Calculated properties

[r2SCAN] ZrRuSi (Pnma, no. 62), +2.4% uniaxial strain parallel to [001]: average volume per atom = 16.2 Å3/atom [experiment: unstrained ZrRuSi (P-62m): volume = 15.78 Å³/atom (diffraction)]
[Stillinger-Weber (force field)] Hg4ZnSe2Te3 (R3m, no. 160): average volume per atom = 30.1 Å3/atom
[PBEsol] Ni6Pd2Sn3Sb (Pmm2), -0.5% uniaxial strain along [001]: average volume per atom = 15.8 Å3/atom
[PET-OMat-S (machine-learned potential)] Sr3HgSb2O9 (P-3m1): average volume per atom = 14.7 Å3/atom
[vdW-DF-cx] Mg2CdZnO4 (P3m1, no. 156), -1.2% (0001) biaxial strain: average volume per atom = 13.1 Å3/atom
[HSE06] PtAlIn (P4/nmm, no. 129), +0.75% uniaxial strain parallel to [100]: average volume per atom = 19.5 Å3/atom
[r2SCAN] MoRu (R-3m, no. 166): average volume per atom = 14.6 Å3/atom
[PBEsol] Ba2ScAuS6 (Fm-3m, no. 225): average volume per atom = 23.1 Å3/atom
[PBEsol] Ba3Sc2Cu2O5S2 (I4/mmm), -1% biaxial strain in the (110) plane: average volume per atom = 15.9 Å3/atom
[r2SCAN] MgAg2GeTe4 (C2, no. 5): average volume per atom = 31.9 Å3/atom
[PET-OMAD-S (machine-learned potential)] Hg2GeSiAs4 (P1): average volume per atom = 24.7 Å3/atom
[r2SCAN+rVV10] Nb3Ru (Pm-3n), -1% uniaxial strain along [111]: average volume per atom = 16.8 Å3/atom